r2SCAN predicts that Rh3Ni12Co (space group P4/mmm, No. 123) has a mean atomic volume of 11.3 A^3/atom.

r2SCAN+U gives SrNiCmO4 (space group I4mm) a mean atomic volume of 12.6 A^3/atom.

r2SCAN predicts that Sr3Mg2Cu2As4 (space group P-3m1) has a mean atomic volume of 23.4 A^3/atom.

r2SCAN+rVV10 predicts that NpCaNa2Te4 (space group P2/m, No. 10) has a mean atomic volume of 31.8 A^3/atom.

r2SCAN+rVV10 predicts that In2Te3 (space group C2/m) has a mean atomic volume of 35.7 A^3/atom. When In2Te3 (F-43m) is measured, the volume is 35.18 Å³/atom (diffraction).

r2SCAN gives LaFeN3 (space group C2/m) a mean atomic volume of 16.0 A^3/atom.

r2SCAN+rVV10 predicts that LiInNpBr6 (space group P-31c) has a mean atomic volume of 33.0 A^3/atom.

r2SCAN+rVV10 gives anti-Th3P4-type La4Sb3 a mean atomic volume of 32.3 A^3/atom. Measurements on it find a volume of 32.08 Å³/atom (diffraction).

r2SCAN predicts that InZr2Sc3 (space group Pmc21, No. 26) has a mean atomic volume of 23.5 A^3/atom.

r2SCAN+rVV10 gives K2Pd3Te4 (space group Fmmm) a mean atomic volume of 29.1 A^3/atom.

r2SCAN gives Pd6Si5 (space group P21/m, No. 11) a mean atomic volume of 15.0 A^3/atom.

r2SCAN gives perovskite strontium cerate a mean atomic volume of 15.9 A^3/atom.

r2SCAN predicts that PdNi4Nb (space group F-43m, No. 216) has a mean atomic volume of 12.1 A^3/atom.

r2SCAN predicts that Ga2Co3 (space group P4/mmm, No. 123) has a mean atomic volume of 11.6 A^3/atom.

r2SCAN+rVV10 predicts that Ga3K3As4 (space group Pnna, No. 52) has a mean atomic volume of 26.1 A^3/atom. Measurements on it find a volume of 25.83 Å³/atom (diffraction).

r2SCAN predicts that Rb2BO3 (space group P63/mmc, No. 194) has a mean atomic volume of 19.6 A^3/atom.